Computed values

- scheelite-type hafnium orthosilicate (I4₁/a, no. 88): CHGNet 0.3.0 (machine-learned potential) mean atomic volume 10 Å^3/atom [experiment: HfSiO4 (I41/amd): volume = 10.73 Å³/atom (diffraction)]
- alpha-NaS (P-62m): PBEsol mean atomic volume 22 Å^3/atom [experiment: NaS (R-3m): volume = 26.23 Å³/atom (diffraction)]
- Ag3In (Cmmm): PBEsol mean atomic volume 18 Å^3/atom [experiment: Ag3In (Pm-3m): volume = 17.79 Å³/atom (diffraction)]
- Zn₄InGaO₇ (P6₃/mmc, no. 194), (0001)-plane biaxial strain: -1.2%: PBE mean atomic volume 12 Å^3/atom
- Y3Sc2Al3N8 (Cm): PBEsol mean atomic volume 11 Å^3/atom
- paraelectric antimony sulfide iodide, -1.2% [010] uniaxial strain: SevenNet-l3i5+D3(BJ) (machine-learned potential) mean atomic volume 29 Å^3/atom [experiment: unstrained SbSI (Pnma): volume = 29.49 Å³/atom (diffraction)]
- C₇Sn (P3m1, no. 156): r2SCAN mean atomic volume 8 Å^3/atom
- Sc2CoGe2 (C2/m): PBE mean atomic volume 17 Å^3/atom
- Ag2ClBr (Fd-3m): GFN1-xTB (tight binding) mean atomic volume 23 Å^3/atom
- MoTaSe₄ (P6̄m2, no. 187): vdW-DF-cx mean atomic volume 21 Å^3/atom
- W₂AuAl₅ (P4/mmm, no. 123), under an applied pressure of 10 GPa: PBE mean atomic volume 15 Å^3/atom
- YGa₂ (P6/mmm, no. 191): PET-OMAD-S (machine-learned potential) mean atomic volume 20 Å^3/atom [experiment: volume = 21.05 Å³/atom (diffraction)]
- HfSn₂S₆ (C2/m, no. 12), under an applied pressure of 1.5 GPa: PET-OMat-S+D3(BJ) (machine-learned potential) mean atomic volume 21 Å^3/atom
- anti-PbCl2-type rubidium sulphide: PBE mean atomic volume 37 Å^3/atom [experiment: Rb2S (Fm-3m): volume = 37.31 Å³/atom (diffraction)]
- B2 cesium fluoride: vdW-DF-cx mean atomic volume 22 Å^3/atom [experiment: CsF (Fm-3m): volume = 27.11 Å³/atom (diffraction)]
- ZrSi₃O₈ (P3, no. 143), -0.8% [0001] uniaxial strain: PBE mean atomic volume 19 Å^3/atom
- ordered Zr₀.₇₅Hf₀.₂₅O₂ (P4̄m2, no. 115): PBEsol mean atomic volume 11 Å^3/atom
- Ba2SnPbO6 (Fm-3m): CHGNet 0.3.0 (machine-learned potential) mean atomic volume 16 Å^3/atom
- KTlTeCl₆ (P4₂/mmc, no. 131): PET-OMat-S (machine-learned potential) mean atomic volume 31 Å^3/atom
- ordered Na₀.₅Li₀.₅Se (P6₃/mmc, no. 194): r2SCAN mean atomic volume 22 Å^3/atom
- Ta₅NbN₆ (P6̄, no. 174), +2.4% [112̄0] uniaxial strain: PET-OMAD-S (machine-learned potential) mean atomic volume 11 Å^3/atom
- Au₂AlPbO₄ (P6̄m2, no. 187): PET-OMat-S (machine-learned potential) mean atomic volume 14 Å^3/atom
- sodium bismuth sulfide (R3̄m, no. 166): PBE+D3(BJ) mean atomic volume 24 Å^3/atom
- GaB5As6 (Pmm2), -1% uniaxial strain along [001]: LDA mean atomic volume 14 Å^3/atom